According to r2SCAN+U+rVV10, BiNi2TiO6 (space group R-3) has a cell volume per atom of 11.3 Å³ per atom.

According to r2SCAN, Sc3MoN5 (space group R-3m) has a cell volume per atom of 12.9 Å³ per atom.

Experimentally, Bi (R-3m) has a volume of 35.07 Å³/atom (78 K, diffraction). At the r2SCAN+rVV10 level, Bi (space group I-43d) shows a cell volume per atom of 31.4 Å³ per atom.

According to r2SCAN+U, orthorhombic CuMnTeO₄F₂ (space group Pna2₁) has a cell volume per atom of 11.8 Å³ per atom.

According to r2SCAN+rVV10, Hf2PNSe (space group P-3m1) has a cell volume per atom of 18.9 Å³ per atom.

As measured, CuSO4·H2O (P-1) has a volume of 9.69 Å³/atom (100 K, diffraction). According to r2SCAN+U, triclinic CuSO₄·H₂O (space group P-1) has a cell volume per atom of 9.8 Å³ per atom.

According to r2SCAN, CaMgO2 (space group Fd-3m) has a cell volume per atom of 11.5 Å³ per atom.

At the r2SCAN+rVV10 level, orthorhombic ZrSn₂O₆ (space group Pbcn) shows a cell volume per atom of 12.0 Å³ per atom.